DFT results

GGA-PBEsol run on As2 S1 Sc3 in P6₃/mmc finished: volume = 19 Å³/atom
vdW-DF3-opt2 run on Au1 Ge1 Rh2 in Fm3̄m finished: volume = 15 Å³/atom
r2SCAN+D3(BJ) run on ZrMo2O8 in C2/m, +0.8% uniaxial strain along [001] finished: volume = 15 Å³/atom; vs expt.: unstrained ZrMo2O8 (C2/c): volume 13.00 Å³/atom (diffraction)
PET-OMat-S (machine-learned potential) run on ScAgZrSe4 in Imma finished: volume = 26 Å³/atom